DFT results

Formula, Symmetry, Method, Remark, Result, expt.
C4H10F4GeS2, P21/c, r²SCAN+D3(BJ), -, cell parameter along the b axis 11.16 Å; lattice constant c 11.84 Å; density ρ 2.163 g/cc; average nearest-neighbor distance ⟨dNN⟩ 1.320 Å; lattice parameter β (conventional cell) 116.3 °; distance from carbon to the closest atom in its first coordination shell 1.083 Å, "a = 7.115, b = 11.182 Å (single crystal, 120 K, single-crystal X-ray diffraction, on the paper's own axes)"
C7H12Cl6N6O6, C2, r²SCAN+D3(BJ), -, cell parameter along the b axis 8.493 Å; lattice constant c 5.966 Å; density ρ 1.873 g/cc; average nearest-neighbor distance ⟨dNN⟩ 1.237 Å; lattice parameter β (conventional cell) 98.77 °; distance from carbon to the closest atom in its first coordination shell 1.237 Å, "a = 17.865, b = 8.465, c = 6.117 Å (single crystal, 295 K, single-crystal X-ray diffraction, on the paper's own axes)"
Ge2H12B2N2, No. 14, r²SCAN+rVV10, doubtful, cell parameter along the b axis 7.627 Å; lattice constant c 10.82 Å; lattice parameter β (conventional cell) 113.3 °, -